Simulation summary

rhombohedral CoZn$_{5}$ [R32]
functional: HISS
atomic volume: 13.1 Å3/atom

PdCu2Ag [P4/mmm]
functional: LDA
E$_{form}$: -0.03 eV/atom

cubic Gd$_{3}$AlC [Pm-3m]
functional: LDA
average DOS within approximately ±0.2 eV of the Fermi level: 0.560 states/eV per atom
spin polarisation in the vicinity of the Fermi level: -17.08 %
maximum local spin moment: 6.929 μB

trigonal B$_{4}$P$_{2}$AsSb [P3m1]
functional: GFN1-xTB (tight binding)
bulk modulus K: 149 GPa

hexagonal CaCdPH [P6$_{3}$mc]
functional: SevenNet-0 (machine-learned potential)
remark: without LO-TO splitting
highest-frequency Γ mode without LO–TO splitting: 1098 cm-1

rhombohedral perovskite LaAlO$_{3}$, -1% uniaxial strain parallel to [11-20]
functional: r²SCAN
atomic volume: 10.8 Å3/atom
experimental value: unstrained LaAlO3 (R-3c): volume = 10.85 Å³/atom (diffraction)

tetragonal Hf$_{2}$Sn [I4/mcm]
functional: r²SCAN+rVV10+SOC
E$_{form}$: -0.37 eV/atom

IrIn2 [P4/mmm]
functional: PBEsol
average DOS within approximately ±0.2 eV of the Fermi level: 0.291 states/eV per atom
Fermi velocity averaged over the Fermi surface: 8.135 10⁵ m/s
Voigt–Reuss–Hill shear modulus: 47.06 GPa
Young's modulus (Voigt–Reuss–Hill average): 124.0 GPa
c$_{11}$: 178.6 GPa
c$_{12}$: 55.84 GPa

tetragonal Ti$_{4}$Fe [I4/m], -0.8% equibiaxial strain in (001)
functional: PBEsol
average DOS within approximately ±0.2 eV of the Fermi level: 1.305 states/eV per atom
strain energy: 1.557 meV/atom
⟨σ$_{∥}$⟩ (tension positive): -2.037 GPa

tetragonal LiAgGa$_{2}$Se$_{4}$ [I-4]
functional: MACE-MPA-0+D3(BJ) (machine-learned potential)
v$_{t}$ (polycrystal): 1.751 km/s
Debye temperature from elastic constants: 203.9 K

LaSrPdAg [Amm2]
functional: LAK
theoretical band-gap energy: 0.00 eV

trigonal MgYAlPb$_{2}$ [P3m1]
functional: r²SCAN+SOC
atomic volume: 27.0 Å3/atom